DFT results

compound  symmetry  system  measured  method  remark  volume [Å³ per atom]
tetragonal V-Cu compound VCu₃  I4/mmm, #139  -  -  HSE  -  12.1
orthorhombic Au-Pd compound Au₃Pd  Fmmm, #69  -  -  optPBE-vdW  -  17.5
monoclinic ZnGaAlS₂O₂  C2, #5  +1% (001) biaxial strain  -  GGA-PBEsol  -  16.5
tetragonal zirconium platinum arsenide ZrPt₅As  P4/mmm, #123  -  -  OFR2  -  16.5
trigonal LaY₂NC₂  P3̄m1, #164  -2% (0001) biaxial strain  -  AM05  -  16.2
trigonal Sn₃Se₄Te₂  P3m1, #156  -  -  optPBE-vdW  -  29.9
Na2AuAs  Cmcm  -  -  r²SCAN  -  22.5
monoclinic Si₆CSn₂Ge₃  C2, #5  -  -  BEEF-vdW  -  21.3
orthorhombic W-Ru-Ag compound W₂Ru₃Ag₃  Amm2, #38  -  -  SCAN+rVV10  -  15.1
rhombohedral yttrium indium selenide YInSe₃  R3m, #160  -  -  rev-vdW-DF2  -  28.6
half-Heusler lithium zinc arsenide  F4̄3m, #216  under 4.5 GPa  -  r²SCAN  -  16.1
Ra2ZnSeO6  Fm-3m  -  -  GGA-PBEsol  -  13.3
tetragonal HgTe (mercuric telluride)  P4₂/mnm, #136  -  HgTe (F-43m): volume 33.70 Å³/atom (diffraction)  SCAN+rVV10  -  35.8
monoclinic ordered K₁.₅Na₀.₅S₂O₅  Pm, #6  -  -  MACE-MPA-0 (machine-learned potential)  doubtful: it relaxed to a cell whose proportions differ from the given one's by over 8%  18.5
monoclinic ordered Sr₀.₇₅Ca₁.₂₅NF  Cm, #8  -  -  SOGGA11  -  18.5
rhombohedral niobium manganese silicide Nb₂Mn₃Si  R3̄m, #166  -  -  HSE  doubtful  15.5
cristobalite-type germanium oxide  P4₁2₁2, #92  +1% (110) biaxial strain  unstrained GeO2 (P42/mnm): volume 9.20 Å³/atom (diffraction)  PET-OMAD-S (machine-learned potential)  -  15.0
tetragonal ordered ScSb₀.₅As₀.₅  P4/mmm, #123  -  -  DFT-LDA  -  21.5
tetragonal Hf-Pt-Pd-Cu compound HfPtPdCu  I4̄m2, #119  +0.8% (001) biaxial strain  -  rMS-RPBEl  -  15.3
fluorite-type barium bromide  -  -  BaBr2 (Pnma): volume 33.90 Å³/atom (diffraction)  GGA-PBEsol  -  36.7
rhombohedral AlBP₂  R3m, #160  under 4 GPa  -  PET-OMat-S+D3(BJ) (machine-learned potential)  -  15.1
hexagonal tantalum nickel phosphide TaNiP  P6₃/mmc, #194  -  -  SCAN  -  13.1
orthorhombic Mg-Hf-Ag compound MgHfAg₄  Cmmm, #65  under 6 GPa  -  OFR2  -  16.7
rhombohedral ordered In₀.₂₅Ga₀.₇₅P₀.₂₅As₀.₇₅  R3m, #160  +1% [11̄00] uniaxial strain  -  GGA-PBEsol  -  23.5